Computed values

Pb$_{3}$SnO$_{5}$ [Pmc2$_{1}$]
functional: r²SCAN
formation energy: -1.41 eV/atom

Mg$_{11}$InSe$_{8}$S$_{4}$ [P1]
functional: HSEsol
calculated band gap: 1.10 eV

Cs$_{4}$Rb$_{2}$C$_{32}$Te$_{9}$ [Pmm2]
functional: r2SCAN+rVV10
density: 3.79 g/cm³
energy above competing phases: 39 meV/atom
cohesive energy: 6.08 eV/atom
states at Fermi level: 0.11 per eV per atom

Ca$_{2}$La$_{3}$Si$_{3}$ [P6$_{3}$/mcm]
functional: PBEsol
volume: 27.7 Å³/atom

RbSnGeSiP$_{3}$ [Cmc2$_{1}$]
functional: r2SCAN+rVV10
magnetic moment: 0.00 μB/atom

CsRh$_{14}$Te$_{2}$ [P4/mmm]
functional: r2SCAN+rVV10
bulk modulus: 114 GPa

BaCu$_{2}$S$_{2}$ [Pnma]
functional: r²SCAN
density: 5.67 g/cm³
energy above competing phases: 3 meV/atom
cohesive energy: 4.27 eV/atom

8H-SiC(11-20) surface [P6$_{3}$mc]
functional: r2SCAN+rVV10
ionization potential: 5.60 eV
experimental value: SiC (cubic, F-43m): ionisation energy 7 eV (photoemission threshold)

Sr23MoSi7PO8 [Pm]
functional: r2SCAN+rVV10
shear modulus: 35 GPa
Young's modulus: 86 GPa

CoGa$_{5}$O$_{9}$(100) surface [C2/m]
functional: the study of adsorption in HSE06+D4 (starting from r2SCAN's structures)
adsorption energy of H2O by HSE06+D4: -1.11 eV
adsorption energy of NH3 by HSE06+D4: -1.65 eV
adsorption energy of H2O less that of NH3 by HSE06+D4: 0.53 eV

SrTa$_{2}$O$_{6}$(100) surface [P4/m]
functional: r²SCAN
remark: perhaps lowered by a distortion
surface energy: 1.58 J/m2

RbY2AsTe2 [P-3m1]
functional: the study of doping limits (r2SCAN+rVV10, against HSE06's band edges)
n-type doping limit below the conduction-band bottom: -1.17 eV
p-type doping limit above the valence-band top: -0.14 eV

LiScHf2S6 [P-31m], neutral S vacancy, S-rich
functional: r²SCAN
formation energy: 4.22 eV

Ti$_{3}$B$_{2}$N$_{2}$ [R-3m]
functional: r²SCAN
formation energy: -1.55 eV/atom

Ba$_{2}$ThZrO$_{6}$ [P2$_{1}$/c], neutral vacant O site (Va$_\text{O}$)
functional: r²SCAN
change of the net moment by a vacancy: 0.00 μB

WTeO$_{6}$ [R-3]
functional: r2SCAN+rVV10
magnetic moment: 0.00 μB/atom

K$_{4}$Hg$_{2}$PoSe [R-3m]
functional: HSE06
calculated least direct gap: 2.11 eV
calculated band gap with spin-orbit coupling: 1.62 eV

TiV2C2 [Fddd]
functional: r²SCAN
magnetic moment: 0.00 μB/atom

NiCu$_{3}$Ga(11-2) surface [Cm], slab: large
functional: r²SCAN
adsorption energy of H by r2SCAN: -0.59 eV
adsorption energy of CH3 by r2SCAN: 0.57 eV
adsorption energy of H less that of CH3 by r2SCAN: -1.15 eV

beta-TaON [P2$_{1}$/c]
functional: HSE06
calculated least direct gap: 3.40 eV
calculated band gap with spin-orbit coupling: 3.16 eV
density: 11.01 g/cm³
energy above competing phases: -38 meV/atom
experimental value: smallest direct gap 2.67 eV (powder, optical), band gap 2.5 eV

Li$_{2}$CdSiS$_{4}$ [C2], Ag-for-Cd substitution (Ag$_\text{Cd}$)
functional: r2SCAN, against HSE06's band edges
dopant acceptor level above the valence-band top: 0.79 eV
defect's deepest level, from the nearer band edge: 0.79 eV

KTeOF$_{3}$ [Pm]
functional: HSEsol
volume: 18.2 Å³/atom
experimental value: KTeOF3 (P21): volume 20.70 Å³/atom (diffraction)

CsNaCa$_{6}$Ge$_{2}$As$_{2}$ [P2/m]
functional: r²SCAN
magnetic moment: 0.00 μB/atom

W$_{2}$Tc$_{3}$ [P4$_{2}$/mnm]
functional: r²SCAN
density: 14.58 g/cm³
energy above competing phases: 51 meV/atom
cohesive energy: 6.89 eV/atom
states at Fermi level: 0.82 per eV per atom